Crystal & Space group & System & expt. & Theory & Remark & Result \\
\hline
MgZnTe$_{2}$ & P-4m2, No. 115 & - & - & HSE06 with spin-orbit coupling where it matters, at 300 K & - & hole density-of-states effective mass (HSE06) 0.80 m₀ \\
Sr$_{2}$Ca$_{7}$(O$_{2}$)(OH)$_{16}$ & C2/m, No. 12 & - & - & r²SCAN+rVV10 & - & hole self-trapping energy 1.35 eV; STH level depth 2.82 eV \\
MgZnSi$_{2}$P$_{4}$ & I-4, No. 82 & - & - & r²SCAN+rVV10 & - & ΔE$_{f}$ -0.44 eV per atom \\
AgIn$_{26}$As$_{26}$I & F-43m, No. 216 & - & - & HSEsol & - & magnetic moment per atom 0.00 μ_B/atom \\
Sr$_{8}$Cu$_{4}$(NO$_{4}$)(AsO$_{4}$)$_{7}$ & Pm, No. 6 & - & - & PBEsol & - & ΔE$_{f}$ -1.80 eV per atom \\
Li$_{2}$TlCa$_{4}$InO$_{8}$ & P4mm, No. 99 & - & - & r²SCAN+rVV10 & - & magnetic moment per atom 0.00 μ_B/atom \\
Ni$_{2}$AsTe$_{2}$ & P6$_{3}$/mmc, No. 194 & (0001) surface, slab: large & - & r2SCAN & - & r²SCAN adsorption energy of O 2.24 eV; adsorption energy of OH calculated with the r²SCAN functional 1.31 eV; r²SCAN adsorption energy difference ΔE_O − ΔE_OH 0.93 eV \\
Ba2HgSe2 & P42/mcm & - & - & r²SCAN+rVV10 & - & ΔE$_{f}$ -1.80 eV per atom \\
MgB & R-3m, No. 166 & (10-10) surface & - & r2SCAN & - & WF 3.68 eV \\
CuCoO2 & P63/mmc & (10-12) surface, no spin & - & r²SCAN+U & - & surface formation energy 2.16 J m⁻² \\
NaLi$_{2}$Ti$_{8}$Ga$_{7}$Al$_{2}$ & P4/nmm, No. 129 & - & - & r²SCAN+rVV10 & - & magnetic moment per atom 0.00 μ_B/atom \\
Zn$_{2}$NBr & Pnma, No. 62 & - & Zn2NBr (Pna21): band gap 3.28 eV & HSE06 & - & theoretical minimum direct band gap 3.31 eV; theoretical electronic band gap E$_{g}$ with SOC included 3.27 eV; theoretical density 5.07 g cm⁻³; decomposition energy ΔE$_{d}$ (compound minus competing phases) -62 meV atom⁻¹ \\
AgBi5Ta4O18 & Pmc21 & (100) surface & - & r2SCAN & may be polar & surface formation energy 1.51 J m⁻² \\
CuSc2InS4 & P2/m & - & - & r²SCAN+rVV10 & - & bulk modulus B$_{0}$ 66 GPa \\
Zr$_{4}$Co$_{7}$Si$_{6}$ & Im-3m, No. 229 & - & - & r2SCAN & - & ΔE$_{f}$ -0.71 eV per atom \\
Cd$_{16}$TeS$_{15}$ & Im-3m, No. 229 & - & - & r²SCAN+rVV10 & - & average volume per atom 20.5 Å³ per atom \\
CuInSe2 & C2/m & - & CuInSe2 (I-42d): shear modulus 21.81 GPa (polycrystal, 295 K, from pulse-echo speeds of sound); CuInSe2 (chalcopyrite, I-42d): Young's modulus 68.8 GPa (ultrasound) & r²SCAN+rVV10 & - & shear modulus μ 19 GPa; Young's modulus (Y) 51 GPa \\
α-CoV$_{2}$O$_{6}$ & C2/m, No. 12 & - & - & r²SCAN+U & - & theoretical minimum direct band gap 2.40 eV \\
HgS & Pnma, No. 62 & - & HgS (P3121): band gap 2.0 eV (red form) & HSE06 & - & theoretical bandgap energy 2.39 eV \\
Ba$_{2}$Sr$_{3}$O(O$_{2}$)$_{4}$ & C2, No. 5 & - & - & HSE06 & - & theoretical minimum direct band gap 4.47 eV; theoretical electronic band gap E$_{g}$ with SOC included 4.44 eV \\
Ba$_{6}$Os$_{2}$ON$_{6}$ & R-3, No. 148 & - & - & r2SCAN & the magnetic order is undecided & largest site-resolved magnetic moment 0.37 μ_B; magnetisation μ$_{0M}$ 0.07 T; abs(P(E$_{F}$)) 100 %; energy gain of the FM state over the most stable alternative spin configuration 0.0 meV per magnetic atom \\
Ba$_{4}$GeO & I4mm, No. 107 & - & - & r2SCAN & - & magnetic moment per atom 0.00 μ_B/atom \\
Bi4Se3S3 & Pmc21 & - & - & r²SCAN+rVV10 & - & average volume per atom 26.6 Å³ per atom \\
Tl$_{2}$Ag$_{7}$Zn$_{16}$Al$_{7}$Te$_{32}$ & Cmm2, No. 35 & - & - & HSEsol & - & ΔE$_{f}$ -0.48 eV per atom \\